Computed values

Ga1 O5 Sc1 Sr2 (space group Ima2); HSE06; computed direct band gap: 4.48 eV; computed band gap with SOC: 4.48 eV
N4 O3 S4 (space group P2<sub>1</sub>/c); r²SCAN+rVV10; ΔH<sub>f</sub>: 0.14 eV/atom
wolframite-type nickel molybdate, neutral O vacancy; r²SCAN; change in total supercell magnetisation on introducing a vacancy: 0.07 μ_B
PtN2 (space group Pa-3), Mo on Pt's site; r²SCAN, against HSE06's band edges; donor ionisation energy (E<sub>C</sub> − E<sub>D</sub>): 2.02 eV; acceptor energy level E<sub>A</sub> measured from the top of the valence band: 0.69 eV; deepest defect transition level, from the nearer of the VBM and CBM: 0.69 eV
Tl3BSe3 (space group P21/m); r²SCAN; cell volume per atom: 28.6 Å³/atom; vs experimental value: volume = 27.18 Å³/atom (diffraction)
Ge1 Pb4 Te5 (space group R-3m); r²SCAN+rVV10; ΔH<sub>f</sub>: -0.38 eV/atom
Hf3Be2B4 (space group C2/m), (310) surface; r²SCAN; surface formation energy: 2.82 J m⁻²
(102)-oriented Ca1 Cu2 Ge2 surface (space group I4/mmm); r²SCAN; vacuum work function: 3.59 eV
Cl6 Mn1 Sr2 (space group P2<sub>1</sub>/c); r²SCAN+U+rVV10; bulk modulus: 31 GPa
Ca3 In1 Pt2 (space group Fd-3m); r²SCAN; cell volume per atom: 23.9 Å³/atom
(211)-oriented Cu4 Si2 Y1 surface (space group P4<sub>2</sub>/mnm); r²SCAN (remark: on (211), next to Cu and Y); E<sub>a</sub>(H<sub>2</sub>(g) dissociative adsorption, r2SCAN): 0.24 eV; r2SCAN H<sub>2</sub>* dissociation barrier: 0.46 eV; DFT-r2SCAN transition-state energy for bond cleavage in H<sub>2</sub>: 0.24 eV; E<sub>ads</sub>(dissociated H<sub>2</sub>, adjacent fragments, r2SCAN): -0.63 eV
barium tellurate (BaTeO<sub>4</sub>) (space group P2<sub>1</sub>/c), (001)-oriented surface; r²SCAN; surface formation energy: 0.50 J m⁻²
O6 Rh1 Sc3 (space group Ia-3); r²SCAN; cell volume per atom: 11.6 Å³/atom
As1 Co1 H1 La1 (space group P4/nmm); r²SCAN; ΔH<sub>f</sub>: -0.85 eV/atom
C4 Nb1 Zr3 (space group C2/m); PBEsol; cell volume per atom: 12.2 Å³/atom
Mg12 Se24 Sn1 Zn11 (space group Pm); HSEsol; net magnetic moment μ: 0.00 Bohr magnetons per atom